First-principles data

With r2SCAN+rVV10, we obtain for trigonal metallic silver (P-3m1) a volume of 18.4 Å³ per atom. Experiment gives Ag (Fm-3m) a volume of 17.05 Å³/atom (293 K, diffraction). With hybrid DFT (HSE06), we obtain for Cu2BeSiSe4 (I-4) a volume of 19.9 Å³ per atom. With r2SCAN+rVV10, we obtain for trigonal Li4Ho3ScTe8 (P-3m1) a volume of 27.3 Å³ per atom. Calculations on tetragonal TaMo2Sn (P4/nmm) (spin polarization neglected) with DFT (r2SCAN) yield a volume of 17.6 Å³ per atom. With r2SCAN+rVV10, we obtain for trigonal Li7Ga3C18 (P3m1) a volume of 10.1 Å³ per atom. With DFT (r2SCAN), we obtain for hexagonal ZrTaN3 (P63cm) a volume of 12.4 Å³ per atom. With DFT (r2SCAN), we obtain for cubic Hf4Ir7Ge6 (Im-3m) a volume of 15.9 Å³ per atom. Calculations on orthorhombic MoB2O6 (P2221) with DFT (r2SCAN) yield a volume of 12.6 Å³ per atom. Calculations on trigonal LiLu3Cu2S6 (P31m) with DFT (r2SCAN) yield a volume of 19.9 Å³ per atom. With DFT (r2SCAN), we obtain for TaCrMnSi6 (I4mm) a volume of 12.6 Å³ per atom. With DFT (r2SCAN), we obtain for tetragonal Mg5Ag9 (P4/mmm) a volume of 17.7 Å³ per atom. With DFT (r2SCAN), we obtain for triclinic cupric tungstate (P-1) a volume of 11.1 Å³ per atom. In the lab, it shows a volume of 11.10 Å³/atom (diffraction).